First-principles data

When tetragonal Rb3K3Ag2O2 (P-4m2, No. 115) is calculated with SevenNet-0 (machine-learned potential), the atomic volume is 33.2 Å³ per atom. When hexagonal ordered GaSe0.5S0.5 (P-6m2, No. 187) is calculated with r2SCAN+rVV10, the atomic volume is 23.1 Å³ per atom. When monoclinic NbWN2Cl2 (Cm, No. 8) is calculated with vdW-DF-C09, the atomic volume is 14.8 Å³ per atom. We ran PBEsol on cubic TiW (Pm-3m, No. 221) and found that its atomic volume is 15.6 Å³ per atom. We ran PBE+D3(BJ) on cubic barium chloride (+0.5% uniaxial strain parallel to [001]) and found that its atomic volume is 32.6 Å³ per atom. Measurements on unstrained BaCl2 (Fm-3m) find a volume of 32.95 Å³/atom (diffraction). We ran PBE on hexagonal TaWCo6 (P-6m2, No. 187) ((10-10) biaxial strain, ε = +2%) and found that its atomic volume is 12.1 Å³ per atom. We ran SevenNet-0 (machine-learned potential) on hexagonal CaCuP (P6_3/mmc, No. 194) ((0001) biaxial strain, ε = -0.5%) and found that its atomic volume is 18.5 Å³ per atom. When monoclinic Dy2FeSi2 (C2/m, No. 12) is calculated with PBE, the atomic volume is 18.9 Å³ per atom.